Simulation summary

Experiment gives NbTe2 (C2/m) a volume of 26.20 Å³/atom (diffraction). Within r²SCAN+rVV10, monoclinic niobium ditelluride is found to have a volume of 26.6 Å³ per atom.
TaNiAl in Amm2 was studied in DFT (r2SCAN), where its volume equals 13.9 Å³ per atom.
monoclinic HgSnS<sub>3</sub> in P2<sub>1</sub>/m was studied in r²SCAN+rVV10, where its volume equals 23.6 Å³ per atom.
Within vdW-DF-cx, stannite-type CuZn<sub>2</sub>InS<sub>4</sub> is found to have a volume of 20.2 Å³ per atom.
orthorhombic Sm<sub>3</sub>Rh<sub>4</sub>As<sub>4</sub> in Immm was studied in DFT (r2SCAN), where its volume equals 19.2 Å³ per atom.
rhombohedral Sr<sub>6</sub>MgZr(BO<sub>3</sub>)<sub>6</sub> in R-3 was studied in DFT (r2SCAN), where its volume equals 12.2 Å³ per atom.
La4Zn3O9 in Pnma was studied in r²SCAN0, where its volume equals 13.7 Å³ per atom.
tetragonal Hf<sub>4</sub>BN<sub>3</sub> in P4/mmm was studied in DFT (r2SCAN), where its volume equals 12.2 Å³ per atom.
Ba8HfTi7O24 in I4mm was studied in hybrid DFT (HSE06), where its volume equals 13.1 Å³ per atom.
tetragonal Cs<sub>3</sub>P<sub>7</sub> in P4<sub>1</sub> was studied in DFT (r2SCAN), where its volume equals 35.4 Å³ per atom.
orthorhombic strontium lanthanum gallate in Cmcm was studied in hybrid DFT (HSE06), where its volume equals 13.3 Å³ per atom.
Within r²SCANh, trigonal Li<sub>2</sub>Ti<sub>4</sub>O<sub>9</sub> in P-3c1 is found to have a volume of 10.0 Å³ per atom.